DFT results

## LaCuSe₂ (P6₃/mmc)
GGA-PBEsol results
volume: 32.6 Å³/atom
measured: LaCuSe2 (P21/c): volume 23.06 Å³/atom (diffraction)

## Si₂CN₄ (Aea2), -3% biaxial strain in the (010) plane
GLLB-SC results
remark: doubtful
hole mass (harmonic mean over directions): 2.751 m_e

## rocksalt InP
r²SCAN results
remark: without LO-TO splitting
top optical phonon: 159 cm-1
measured: InP (zinc blende, F-43m): highest zone-centre phonon 305 cm⁻¹ (single crystal, 300 K, Raman scattering)

## YbRuIn₂ (Cmcm), on the lattice of YbNiIn2
r²SCAN results
remark: doubtful
density of states within about 0.2 eV of the Fermi level: 1.452 states/eV per atom

## Sn₄Si₃ (R3m), +2% biaxial strain in the (0001) plane
vdW-DF2 results
density of states within about 0.4 eV of the Fermi level: 0.091 states/eV per atom

## Hg₂Cd₃Se₄Te (Imm2), +1% biaxial strain in the (100) plane
r²SCAN results
volume: 30.7 Å³/atom

## C₁₀H₁₂Br₂CuN₄O₂ (P-1), at 1 GPa
HSE06+D3(BJ) results
net moment: 0.03 μB/atom

## ZnIr₂Ge (Fm-3m)
LDA results
density of states within about 0.2 eV of the Fermi level: 0.390 states/eV per atom
mean Fermi velocity: 3.419 10⁵ m/s

## Ru₂AgCu₅ (P3m1)
PET-OMat-S (machine-learned potential) results
lowest optical phonon at the zone centre (negative if imaginary): 36.75 cm⁻¹

## SrTa₂O₆ (P4/mmm), +1% biaxial strain in the (001) plane
HSE results
strain normal to the (001) plane: -0.509 %

## Ti₃NiS₆ (R-3), -3% uniaxial strain along [1-100]
r²SCAN results
volume: 16.6 Å³/atom
measured: unstrained Ti3NiS6 (R-3): volume 16.95 Å³/atom (diffraction)

## Mo₃VS₈ (P-6m2), at 4.5 GPa
SOGGA11 results
remark: doubtful: the run may have ended in a false, metastable or unconverged electronic or spin state
net moment: 0.00 μB/atom

## Zr₃PtPdNiAl₃ (P-62m)
GGA-PBEsol results
volume: 16.8 Å³/atom

## PbCuSeF (P4/nmm)
GGA-PBEsol results
theoretical band gap: 0.83 eV

## ZnRhTe (F-43m)
PBEsol+DMFT results
largest lasting moment of a d shell in the paramagnet: 0.049 μB
largest instantaneous moment of a d shell: 1.058 μB
mass enhancement of the quasiparticles: 1.071

## C2H8ClNOPb (P-1)
HSE06+D3(BJ) results
mean electron mass: 2.20 m_e

## UWB₄ (Cmmm)
BLYP results
theoretical band gap: 0.00 eV

## ZrMnZn3Hg (R3m)
r²SCAN results
net moment: 0.32 μB/atom

## TaWCo₉Cu (R3m)
GGA-PBEsol results
density of states within about 0.4 eV of the Fermi level: 1.074 states/eV per atom
spin polarisation near the Fermi level: -44.50 %
shear modulus (Hill average): 110.3 GPa
Young's modulus (Hill average): 289.4 GPa
elastic constant C11: 418.6 GPa
elastic constant C12: 197.1 GPa

## MgFeSn (P4/nmm), spins parallel
GGA-PBEsol results
volume: 18.3 Å³/atom

## MnCoNi₂ (Pmmm), +1.5% biaxial strain in the (001) plane
LDA results
net moment: 0.00 μB/atom

## Hf4CAs (I41md)
r²SCAN+rVV10 results
energy of formation: -0.60 eV/atom

## Li₂CdGeSe₃Te (Cm)
PET-MAD-S 1.6 (machine-learned potential) results
bulk modulus: 34 GPa

## rocksalt ScN (Fm-3m)
PET-OMat-S (machine-learned potential) results
volume: 11.5 Å³/atom
measured: volume 10.94 Å³/atom (diffraction)